Calculated properties

In experiments on GaP (zincblende, F-43m), the highest zone-centre phonon is 365 cm⁻¹ (quoted experimental phonon frequency). PET-OMAD-S (machine-learned potential) predicts that wurtzite GaP [P63mc] (remark: without LO-TO splitting) has a highest phonon wavenumber at q = 0 (without LO–TO splitting) of 355 cm-1.
vdW-DF gives SrRhZn [P-6m2] (remark: without LO-TO splitting) a highest phonon wavenumber at q = 0 (without LO–TO splitting) of 195 cm-1.
r²SCAN gives La2CoSn [R3m] (remark: without LO-TO splitting) a highest phonon wavenumber at q = 0 (without LO–TO splitting) of 182 cm-1.
PBEsol predicts that CdNbCu4 [F-43m] (remark: without LO-TO splitting) has a highest phonon wavenumber at q = 0 (without LO–TO splitting) of 343 cm-1.
r²SCAN gives YGaO3 [R32] (remark: without LO-TO splitting) a highest phonon wavenumber at q = 0 (without LO–TO splitting) of 650 cm-1.
PBEsol gives HgZn4Se2Te3 [R3m] (+2.4% [11-20] uniaxial strain) (remark: without LO-TO splitting) a highest phonon wavenumber at q = 0 (without LO–TO splitting) of 215 cm-1.
PET-OMat-S (machine-learned potential) gives Cd2ZnTe3 [Cmc21] (remark: without LO-TO splitting) a highest phonon wavenumber at q = 0 (without LO–TO splitting) of 173 cm-1.
r²SCAN predicts that Ti4Bi2Sb5As [Amm2] (ε_biax = +2.4% in the (010) plane) (remark: without LO-TO splitting) has a highest phonon wavenumber at q = 0 (without LO–TO splitting) of 251 cm-1.
MACE-MPA-0 (machine-learned potential) predicts that InAlPSb [R3m] (remark: without LO-TO splitting) has a highest phonon wavenumber at q = 0 (without LO–TO splitting) of 404 cm-1.
r²SCAN+rVV10 gives SnTeS4 [P2/m] (remark: without LO-TO splitting) a highest phonon wavenumber at q = 0 (without LO–TO splitting) of 329 cm-1.
SevenNet-0 (machine-learned potential) gives La2Pd2PAsO2 [P4mm] (remark: doubtful: it relaxed to a cell whose proportions differ from the given one's by over 8%; without LO-TO splitting) a highest phonon wavenumber at q = 0 (without LO–TO splitting) of 444 cm-1.
PBEsol gives MgRuSi2O6 [C2/m] (remark: without LO-TO splitting) a highest phonon wavenumber at q = 0 (without LO–TO splitting) of 1040 cm-1.
r²SCAN predicts that Zn2HgSe2Te [Cm] (sheared by +0.75% between the [100] and [010] axes) (remark: without LO-TO splitting) has a highest phonon wavenumber at q = 0 (without LO–TO splitting) of 211 cm-1.
optPBE-vdW gives PdInO2 [P63/mmc] (remark: without LO-TO splitting) a highest phonon wavenumber at q = 0 (without LO–TO splitting) of 633 cm-1.
PET-MAD-S 1.6+D3(BJ) (machine-learned potential) predicts that In4AlAs4Sb [R3m] (remark: without LO-TO splitting) has a highest phonon wavenumber at q = 0 (without LO–TO splitting) of 360 cm-1.
PBEsol gives LiSr2AgSb2 [P-6m2] (remark: without LO-TO splitting) a highest phonon wavenumber at q = 0 (without LO–TO splitting) of 371 cm-1.
r²SCAN+D3(BJ) gives SBr [Aea2] (under 2 GPa pressure) (remark: without LO-TO splitting) a highest phonon wavenumber at q = 0 (without LO–TO splitting) of 566 cm-1.
In the lab, SrCuO2 (Cmcm) at ambient pressure shows a highest zone-centre phonon of 580 cm⁻¹ (single crystal, polarized far-infrared reflectivity fit). HSE06 predicts that SrCuO2 [Cmcm] (under 7.5 GPa pressure) (remark: without LO-TO splitting) has a highest phonon wavenumber at q = 0 (without LO–TO splitting) of 608 cm-1.
PBEsol gives LaY2Cd [Pmm2] (remark: without LO-TO splitting) a highest phonon wavenumber at q = 0 (without LO–TO splitting) of 142 cm-1.
SevenNet-0 (machine-learned potential) predicts that CaAl3Zn [I4mm] (remark: without LO-TO splitting) has a highest phonon wavenumber at q = 0 (without LO–TO splitting) of 305 cm-1.
PBEsol predicts that L12 TiIr3 [Pm-3m] (ε_biax = -2% in the (111) plane) (remark: without LO-TO splitting) has a highest phonon wavenumber at q = 0 (without LO–TO splitting) of 250 cm-1.
r²SCAN predicts that NaBa2TlI6 [R3] (remark: without LO-TO splitting) has a highest phonon wavenumber at q = 0 (without LO–TO splitting) of 118 cm-1.
CHGNet 0.3.0 (machine-learned potential) gives AlVO4 [F-43m] ((001) plane strained biaxially by +2%, remaining dimensions unchanged) (remark: without LO-TO splitting) a highest phonon wavenumber at q = 0 (without LO–TO splitting) of 921 cm-1.
SevenNet-l3i5 (machine-learned potential) predicts that MgCrTeO6 [P312] (remark: without LO-TO splitting) has a highest phonon wavenumber at q = 0 (without LO–TO splitting) of 620 cm-1.